{"formula": "nickel selenide", "sg": "P42/mmc", "case": "-3% uniaxial strain along [001]", "xc": "LDA+SOC", "theoretical band gap [eV]": 0.00}
{"formula": "Zr3TiN4", "sg": "P4/mmm", "case": "-0.75% biaxial strain in the (001) plane", "xc": "LAK", "theoretical band gap [eV]": 0.00}
{"formula": "In2GaP3", "sg": "P3m1", "xc": "rSCAN", "theoretical band gap [eV]": 0.94}
{"formula": "willemite-II Si3N4", "sg": "I-43d", "case": "at 15 GPa", "lab value": "Si3N4 (amorphous) at ambient pressure: band gap 5.0 eV (stoichiometric)", "xc": "r2SCAN", "theoretical band gap [eV]": 4.83}
{"formula": "In2CS", "sg": "P3m1", "xc": "HSE06", "theoretical band gap [eV]": 0.26}
{"formula": "InGaPSb", "sg": "P3m1", "case": "-1.2% biaxial strain in the (0001) plane", "xc": "r2SCAN", "theoretical band gap [eV]": 0.39}
{"formula": "Na2HfMoO6", "sg": "R3", "xc": "HSE06@PBE", "theoretical band gap [eV]": 3.62}
{"formula": "CaHfPd4P4", "sg": "C2/m", "case": "+2% uniaxial strain along [010]", "xc": "PBE", "theoretical band gap [eV]": 0.00}
{"formula": "ordered AlP0.5Sb0.5", "sg": "R-3m", "xc": "LDA (VWN)+SOC", "theoretical band gap [eV]": 0.00}
{"formula": "Cs2SnGeI6", "sg": "P4/m", "case": "-1% uniaxial strain along [100]", "lab value": "Cs2SnGeI6 (alloy, R3m): band gap 1.5 eV (film, optical absorption)", "xc": "HSE06@PBE", "theoretical band gap [eV]": 0.65}
{"formula": "cubic cadmium fluoride", "case": "+2.4% biaxial strain in the (111) plane", "lab value": "unstrained CdF2 (Fm-3m): band gap 8.0 eV (approximate value)", "xc": "GW (G0W0 from LDA)", "theoretical band gap [eV]": 5.55}
{"formula": "Si2CGe", "sg": "P3m1", "case": "-1.5% biaxial strain in the (0001) plane", "xc": "PBE", "theoretical band gap [eV]": 0.00}
{"formula": "Al4Te2SeS", "sg": "P3m1", "case": "+0.8% biaxial strain in the (0001) plane", "xc": "PBE+D3(BJ)", "theoretical band gap [eV]": 0.88}
{"formula": "WMoSe2Te2", "sg": "P-6m2", "case": "+1.5% biaxial strain in the (0001) plane, other dimensions held", "xc": "B3PW91", "remark": "doubtful: the step to a band edge, which was taken from another method's bands, may not hold here", "theoretical band gap [eV]": 0.98}
{"formula": "Ni6AuCu2Sn3", "sg": "P-3m1", "case": "+2% biaxial strain in the (0001) plane", "xc": "PBEsol", "theoretical band gap [eV]": 0.00}
{"formula": "PbTiO2S", "sg": "P4mm", "case": "at 10 GPa", "xc": "PW91", "theoretical band gap [eV]": 0.45}
{"formula": "rock salt barium sulfide", "sg": "Fm-3m", "case": "at 1 GPa", "lab value": "BaS (rock salt, Fm-3m) at ambient pressure: band gap 3.78 eV (indirect)", "xc": "PBE", "theoretical band gap [eV]": 2.19}
{"formula": "α-LiAlO2", "sg": "R-3m", "case": "+0.8% uniaxial strain along [1-100]", "xc": "SCAN", "theoretical band gap [eV]": 6.89}
{"formula": "GeTiO4", "sg": "F-43m", "case": "-4.5% biaxial strain in the (001) plane", "xc": "PBE", "theoretical band gap [eV]": 4.17}
{"formula": "palladium diselenide", "sg": "Pa-3", "case": "+2.4% uniaxial strain along [001]", "lab value": "unstrained PdSe2 (layered pentagonal, Pbca): band gap 0.5 eV (optical transmission and reflection)", "xc": "rev-vdW-DF2", "theoretical band gap [eV]": 0.00}
{"formula": "CaMg4Y", "sg": "P-6m2", "xc": "LAK", "theoretical band gap [eV]": 0.00}
{"formula": "Hf3SnO8", "sg": "Cmmm", "xc": "r2SCAN", "theoretical band gap [eV]": 2.74}
{"formula": "CdHgSSe", "sg": "P3m1", "case": "-3% biaxial strain in the (0001) plane, other dimensions held", "xc": "B3LYP", "theoretical band gap [eV]": 1.10}
{"formula": "IrAl", "sg": "P3m1", "xc": "PBEsol", "theoretical band gap [eV]": 0.00}